First-principles data

| formula | space group | case | method | remark | result | experiment |
|---|---|---|---|---|---|---|
| Mg2TlCd | F-43m | - | DFT-PBE | without LO-TO splitting | top zone-centre optical mode 171 cm⁻¹ | - |
| ZnSc2PbO6 | P-6m2 | - | DFT-r2SCAN | - | average volume per atom 13 Å³ per atom | - |
| TaNbP2 | Imm2 | -2.4% biaxial strain in the (010) plane | DFT-r2SCAN | - | lowest optical-branch frequency at the BZ center (negative for an imaginary mode) 169.2 cm⁻¹ | - |
| LiHfZr2 | Pmm2 | under 4.5 GPa | DFT-PBE | - | calculated electronic band gap 0.0 eV | - |
| TiPtS4 | P2/m | - | DFT-PBE | doubtful: the gap is so narrow that the bands may be inverted | CBM effective mass 0.38 mₑ | - |
| YScGa2O6 | P-3m1 | under biaxial strain of +1.5% in the (10-10) plane | DFT-r2SCAN | - | CBM effective mass 0.37 mₑ | - |
| FeAl | Pm-3m | - | WC | - | D(E) averaged from about 0.2 eV below to about 0.2 eV above E_F 1.076 states/eV per atom; avg. Fermi velocity v_F 3.202 10⁵ m/s; spin polarization ratio near the Fermi energy -73.05 %; maximum spin magnetic moment on a single atom 0.740 μ_B | ordered moment = 0 μB (for Fe) |
| cinnabar-type HgTe | - | under 4 GPa | MACE-MPA-0 (machine-learned potential) | without LO-TO splitting | top zone-centre optical mode 163 cm⁻¹ | HgTe (zinc blende, F-43m): highest zone-centre phonon = 116 cm⁻¹ (film, 1.5 K, resonant Raman scattering) |
| NiCoSi4 | R-3m | under 16 GPa | DFT-PBE | - | average volume per atom 12 Å³ per atom | - |
| W2ReO9 | Cmmm | +1.5% uniaxial strain along [100] | PET-OMAD-S (machine-learned potential) | - | energy relative to the unstrained structure 2.083 meV per atom; uniaxial stress (tension positive) 3.300 GPa | - |
| ZrTiCo2As2 | P-4m2 | - | BLYP | without LO-TO splitting | top zone-centre optical mode 264 cm⁻¹ | - |
| PbZnS2 | P-6m2 | - | DFT-HSE06 | - | calculated electronic band gap 1.7 eV | - |
| ZnHg5Te6 | P31m | - | DFT-PBE | - | calculated electronic band gap 0.0 eV | - |
| Mn3CuAs2 | P4mm | uniaxial ε_[110] = +3.6%, ε_⊥ = 0 | DFT-PBEsol | - | net magnetization 1.1 μB per atom | - |
| cubic SrCl2 | - | - | PBE+D2 | - | average volume per atom 29 Å³ per atom | volume = 28.30 Å³/atom (diffraction) |
| Zn7S6Se | Imm2 | (001) in-plane biaxial strain of -1.5%, no out-of-plane cell relaxation | DFT-PBEsol | - | hole effective mass m_h* harmonically averaged over directions 0.397 mₑ; energy relative to the unstrained structure 5.225 meV per atom; average in-plane stress (tensile positive) -2.692 GPa | - |